Computed values

crystal	symmetry	system	method	remark	result	measured
Mg3Zn2Se5	I-4m2	-	PBEsol+D3	-	lowest zone-centre optic mode frequency (negative when imaginary) 38.30 cm^-1	-
YPdZnGe2	I-4m2	-	DFT-PBEsol	-	density of states N(E) averaged over approximately E_F ± 0.2 eV 0.202 states/eV per atom; polycrystalline shear modulus in the Voigt-Reuss-Hill approximation 52.36 GPa; Young's modulus E in the Hill approximation 135.8 GPa; elastic modulus C11 172.5 GPa; elastic modulus C12 65.66 GPa; elastic modulus C13 84.82 GPa	-
Zr3TiN2	Amm2	-	DFT-PBEsol	-	density of states N(E) averaged over approximately E_F ± 0.2 eV 0.523 states/eV per atom; polycrystalline shear modulus in the Voigt-Reuss-Hill approximation 103.4 GPa; Young's modulus E in the Hill approximation 263.1 GPa; direction-averaged Drude plasma frequency 3.716 eV; product of resistivity and electron mean free path, averaged over directions 14.49 10⁻¹⁶ Ω m²; isotropic Poisson ratio (VRH) 0.272	-
CaAuLi	Cm	-	optB86b-vdW	-	average volume per atom 21.7 Å³/atom	-
CrAl2Ga2	Fmmm	-	HISS	-	computed band gap E_g 0.00 eV	-
Mo2PtCu	Pmm2	-	EAM (force field)	-	polycrystalline shear modulus in the Voigt-Reuss-Hill approximation 19.76 GPa; Young's modulus E in the Hill approximation 56.37 GPa; isotropic Poisson ratio (VRH) 0.427; aggregate compressional wave velocity V_P 3.535 km s⁻¹; transverse wave speed c_T in a polycrystalline solid 1.264 km s⁻¹; Debye temperature Θ_D from the average sound velocity 172.9 K	-
NbRh2Zn	P4/mmm	in the MoRh2Zn lattice	DFT-PBEsol	-	density of states N(E) averaged over approximately E_F ± 0.2 eV 0.699 states/eV per atom; mean Fermi speed 5.609 10⁵ m/s; direction-averaged Drude plasma frequency 7.180 eV; in-plane Drude plasma frequency 7.178 eV; ħω_p,c 7.185 eV; product of resistivity and electron mean free path, averaged over directions 6.206 10⁻¹⁶ Ω m²	-
Hg4ZnS2Te3	R3m	-	DFT (r2SCAN)	-	lowest zone-centre optic mode frequency (negative when imaginary) 14.49 cm^-1	-
La2Zn2I	P-6m2	-	DFT-PBEsol	-	average volume per atom 27.1 Å³/atom	-
Be2Sn2P3As	C2	+1.2% isotropic strain within the (001) plane	DFT-PBEsol	-	average volume per atom 20.4 Å³/atom	-
NiPt5Fe2	I4/mmm	-2.4% biaxial strain in the (001) plane	HISS	-	average volume per atom 14.1 Å³/atom	-
Fe2Co3Si	P-3m1	-	PBEsol+SOC	-	total magnetic moment per atom 1.63 Bohr magnetons per atom	-
InAl2N3	P-3m1	-	PET-MAD-S 1.6 (machine-learned potential)	-	isotropic average of the lattice thermal conductivity tensor at room temperature 10.87 W m⁻¹ K⁻¹; κ_L perpendicular to c at room temperature 11.01 W m⁻¹ K⁻¹; c-axis phonon thermal conductivity κ_ph at room temperature 10.58 W m⁻¹ K⁻¹; isotopically pure lattice thermal conductivity κ_pure at room temperature, averaged over x, y and z 10.88 W m⁻¹ K⁻¹	-
Ba2SbBr	P4/mmm	-	MACE-MPA-0 (machine-learned potential)	-	elastic modulus C44 10.15 GPa; isotropic Poisson ratio (VRH) 0.246; aggregate compressional wave velocity V_P 3.148 km s⁻¹; transverse wave speed c_T in a polycrystalline solid 1.827 km s⁻¹; Debye temperature Θ_D from the average sound velocity 172.9 K	-
Sc3Co6Cd2In	C2/m	-	DFT-PBEsol	-	density of states N(E) averaged over approximately E_F ± 0.4 eV 1.062 states/eV per atom; near-E_F spin polarization -28.19 %; polycrystalline shear modulus in the Voigt-Reuss-Hill approximation 61.40 GPa; Young's modulus E in the Hill approximation 161.0 GPa; highest Gamma-point phonon wavenumber of the calculated cell 267.3 cm^-1; highest spin moment of any atom 0.256 μB	-
CdGa2O4 spinel	-	-	DFT (r2SCAN)	-	average volume per atom 11.4 Å³/atom	-
LiCuAl2S4	I-4	in the LiCuAl2Se4 lattice	GW (G0W0@r²SCAN)	-	computed band gap E_g 2.73 eV	-
AgTlTe	Pnma	-	DFT (r2SCAN)	-	average volume per atom 28.5 Å³/atom	volume 27.63 Å³/atom (diffraction)
L12 Ni3Pd	Pm-3m	-	hybrid DFT (HSE06)	-	average volume per atom 12.8 Å³/atom	-
rock-salt GaN	-	-	r²SCAN+D4	-	average volume per atom 9.3 Å³/atom	GaN (P63mc): volume 11.52 Å³/atom (diffraction)
ZrAu5P	P4/mmm	-	hybrid DFT (HSE06)	without LO-TO splitting	highest-frequency Γ mode without LO–TO splitting 184 cm^-1	-
Mg3ZnS4	R3m	-	MS1	-	average volume per atom 22.1 Å³/atom	-
V4GeSn3	P-43m	-	hybrid DFT (HSE06)	not the ground state	total magnetic moment per atom 1.60 Bohr magnetons per atom	-
GeMo2SiSb2	P-4m2	-	DFT-PBEsol	-	direction-averaged Drude plasma frequency 3.067 eV; in-plane Drude plasma frequency 3.295 eV; ħω_p,c 2.549 eV; product of resistivity and electron mean free path, averaged over directions 16.12 10⁻¹⁶ Ω m²; in-plane ρ_0 × λ (⊥ c) 13.63 10⁻¹⁶ Ω m²; bulk resistivity × MFP, c direction 25.38 10⁻¹⁶ Ω m²	-
MgPb3Sn2Se6	P3m1	+3.6% [11-20]/[1-100] shear strain	hybrid DFT (HSE06)	doubtful: the cell's symmetry or starting geometry may have kept it from a lower structure	computed min. direct gap 0.368 eV	-
TiZr3SSe7	P3m1	-	r²SCAN+D3(BJ)	without LO-TO splitting	highest-frequency Γ mode without LO–TO splitting 326 cm^-1	-
CdHf3N4	Pm-3m	-	BEEF-vdW	-	density of states N(E) averaged over approximately E_F ± 0.2 eV 0.167 states/eV per atom; polycrystalline shear modulus in the Voigt-Reuss-Hill approximation 138.8 GPa; Young's modulus E in the Hill approximation 347.6 GPa; elastic modulus C11 457.1 GPa; elastic modulus C12 121.2 GPa; elastic modulus C44 122.2 GPa	-
Au4CuSi	P4/mmm	-	DFT (r2SCAN)	doubtful: the k-mesh, or the interpolation on it, may be too coarse	basal-plane ρ_e-ph at room temperature 11.68 uOhm cm; 300 K lattice-scattering resistivity along c 15.17 uOhm cm; e-ph coupling constant 0.604; electron mean free path at room temperature 7.898 nm	-
Sc2InGaN4	R3m	+2.4% uniaxial strain along [0001]	PET-OMAD-S (machine-learned potential)	-	average volume per atom 11.2 Å³/atom	-
CdZn4Se4Te	Cm	-	DFT (LDA)	-	average electron effective mass 0.07 m_e	-
BaSrTe2	P4/mmm	-	DFT (r2SCAN)	-	lattice parameter along the a axis 4.881 Å; unit-cell parameter c 6.901 Å; ρ 4.850 g/cm3; average nearest-neighbor distance 3.450 Å; closest interatomic contact involving strontium 3.450 Å	-
Sr2H4SeS3	Cm	-2% uniaxial strain parallel to [001]	rVV10	-	energy difference ΔE with respect to the unstrained lattice 0.506 meV atom⁻¹; axial stress under uniaxial loading (tensile positive) -0.341 GPa	-